Calculated properties

Compound, Space group, Functional, Cell volume per atom [Å^3/atom], observed
A15 Nb3Ga, Pm-3n, SevenNet-l3i5 (machine-learned potential), 17.6, volume 17.21 Å³/atom (diffraction)